Calculated properties

formula  space group  system  method  remark  result  measured
MoPt3  R-3m, No. 166  -  MACE-MPA-0 (machine-learned potential)  -  C44 65.01 GPa; Poisson's ratio (Voigt–Reuss–Hill average) 0.361; longitudinal sound speed in the polycrystalline material 4.475 km s⁻¹; aggregate shear-wave velocity VS 2.085 km s⁻¹; Debye temperature from elastic constants 279.9 K  -
ZrTe2  P63/mmc  -  rev-vdW-DF2  -  ΔHf -0.78 eV per atom  ZrTe2 (P-3m1): formation enthalpy -294.1 kJ/mol (powder, 298.15 K, fluorine combustion calorimetry)
Sc2CuAl3  P3m1, No. 156  at the lattice parameters of Sc2CuGa3  DFT (PBEsol)  -  density of states within about 0.2 eV of the Fermi energy 0.443 states/eV per atom; shear modulus (VRH average) 65.94 GPa; VRH Young's modulus 163.4 GPa; C11 215.6 GPa; C12 89.55 GPa; C13 66.34 GPa  -
Pd7Tl  Fm-3m, No. 225  -  DFT (PBEsol)  -  density of states within about 0.2 eV of the Fermi energy 1.410 states/eV per atom; shear modulus (VRH average) 48.99 GPa; VRH Young's modulus 135.0 GPa; C11 219.8 GPa; C12 165.7 GPa; C44 72.92 GPa  -
PbZn3Te4  R3m, No. 160  -  DFT (r2SCAN)  -  V/N 32.4 Å³/atom  -
UCuSb  P63/mmc, No. 194  -  hybrid DFT (HSE06)  -  spin polarisation near the Fermi level 1.25 %; maximum spin magnetic moment on a single atom 2.395 μ_B  -
WPd3Cu2  P4/mmm, No. 123  under biaxial strain of +2% in the (001) plane  hybrid DFT (HSE06)  -  density of states within about 0.2 eV of the Fermi energy 0.389 states/eV per atom  -
La4RhAu2In  R-3m, No. 166  at 4.5 GPa  DFT (PBEsol)  -  density of states within about 0.2 eV of the Fermi energy 0.702 states/eV per atom  -
Hf2TiS4Se2  Cm, No. 8  -  HSE06+D3  -  theoretical band gap 0.99 eV  -
Pt3Ni5  R-3m, No. 166  at 2.5 GPa  DFT (PBEsol)  -  unit cell dimension a 2.634 angstrom; length of lattice vector c 49.35 angstrom; mass density 14.77 g/cm^3; mean distance to the closest neighbouring atom 2.506 angstrom; mean distance d_avg of the 12 nearest atoms from the Pt site 2.621 angstrom  -
TiNb4  I4/m  on the lattice of TiMo4  DFT (r2SCAN)  -  mean distance to the closest neighbouring atom 2.695 angstrom; mean distance d_avg of the 8 nearest atoms from the Nb site 2.722 angstrom  -
ZrTi3O8  Pm  +1.2% uniaxial strain along [010]  DD-RSH-CAM  -  theoretical band gap 5.18 eV  -
gahnite (zinc aluminate)  -  -  MGGAC  doubtful  direction-averaged hole mass mh (harmonic mean) 0.953 m0  -
Mn3NbFe2  P4/mmm, No. 123  -  SevenNet-0 (machine-learned potential)  doubtful: it relaxed to a cell whose proportions differ from the given one's by over 8%  lowest optical-branch frequency at the BZ center (negative for an imaginary mode) 108.6 1/cm  -
LaY3Zn3Ga  R3m, No. 160  R3m ordered phase, 50% dissimilar pairs  BEEF-vdW  -  theoretical band gap 0.00 eV  -
HgGaBr4  P-1, No. 2  -  PET-OMAD-S+D3(BJ) (machine-learned potential)  -  shear modulus (VRH average) 7.90 GPa; VRH Young's modulus 20.17 GPa; Poisson's ratio (Voigt–Reuss–Hill average) 0.277  -
NbW5Mo2  P4/mmm, No. 123  -  DFT (r2SCAN)  -  ΔHf -0.03 eV per atom  -
La2AlTe  R-3m, No. 166  -  DFT (LDA)  -  density of states within about 0.2 eV of the Fermi energy 0.657 states/eV per atom; avg. Fermi velocity vF 3.461 10⁵ m/s  -
ZrFeOs2B2  Cmmm, No. 65  magnetic ordering: UUD  DFT (r2SCAN)  -  theoretical band gap 0.00 eV  -
Ba2Zn7Tl  P-4m2, No. 115  -  DFT (PBEsol)  -  V/N 22.2 Å³/atom  -
BeHgZnCdS4  Cm, No. 8  -  PET-OMAD-S (machine-learned potential)  -  lowest optical-branch frequency at the BZ center (negative for an imaginary mode) 30.87 1/cm  -
Ni5In2Sn  I4/mmm, No. 139  -  PET-OMat-S (machine-learned potential)  without LO-TO splitting  highest optical phonon frequency at Γ 245 1/cm  -
Sc5MnPd4  P4/mmm, No. 123  (110)-layered antiferromagnetic order  DFT (r2SCAN)  -  magnetic moment per atom 0.00 Bohr magnetons per atom  -
Sc3Ag2In  P4/mmm, No. 123  -  hybrid DFT (HSE06)  -  density of states within about 0.2 eV of the Fermi energy 0.486 states/eV per atom  -